Q: What does DFT-r2SCAN give for LaLi3Sb2 (P-3m1)?
A: The calculated Eg (direct) is 1.008 eV.

Task: estimate the DFT-HSE06 result for SiN2 (Pa-3).
Answer: calculated Eg (direct) 7.461 eV

Task: estimate the DFT-HSE06 result for CuNb13O33 (C2/m) (+1.5% biaxial strain in the (100) plane).
Answer: calculated Eg (direct) 2.434 eV, strain-induced change in total energy 5.617 meV/atom and mean in-plane normal stress in the tension-positive convention 4.230 GPa

Task: estimate the DFT-HSE06 result for ordered Mg0.5Zn0.5O (C2/m) ((001) biaxial strain, ε = -1.5%).
Answer: calculated Eg (direct) 4.160 eV
In the lab, Mg0.5Zn0.5O (alloy, P63mc) shows a band gap of 4.5 eV (film).

Q: What does MN15 give for KrF3 (P2_1/c) (at p = 1 GPa)?
A: The calculated Eg (direct) is 6.697 eV.

Task: estimate the DFT (LDA) result for InS (Pnnm).
Answer: calculated Eg (direct) 1.672 eV
As measured, it has a smallest direct gap of 2.58 eV (orthorhombic, single crystal, 10 K, optical absorption).

Q: What does HSE06+D3 give for niobium trisulfide-I (+4.5% shear, axes [100] and [010])?
A: The calculated Eg (direct) is 1.497 eV, the strain-induced change in total energy is 4.365 meV/atom and the shear stress is 1.636 GPa.
When unstrained NbS3 (type II, P21/m) is measured, the band gap is 0.38 eV (Peierls gap 2Δ of the charge-density-wave state).

Task: estimate the HISS result for C7H4Br2O (P21) (on the lattice of C7H4Cl2O).
Answer: calculated Eg (direct) 3.947 eV

Task: estimate the sX-LDA result for M'-type yttrium tantalate.
Answer: calculated Eg (direct) 5.776 eV
As measured, YTaO4 (C2/c) has a band gap of 5.0 eV (transmittance).

Task: estimate the DFT-HSE06 result for ZrHfBa2F12 (C222) ((100) biaxial strain, ε = +1%).
Answer: calculated Eg (direct) 8.782 eV, strain-induced change in total energy 1.183 meV/atom and mean in-plane normal stress in the tension-positive convention 1.723 GPa

Q: What does r²SCAN+rVV10 give for Zr2S2SeTe (Cm)?
A: The calculated Eg (direct) is 0.225 eV.

Task: estimate the DFT-HSE06 result for Na2H4ScO4Cl (P4/nmm) (on the lattice of Na2H4AlO4Cl).
Answer: calculated Eg (direct) 6.534 eV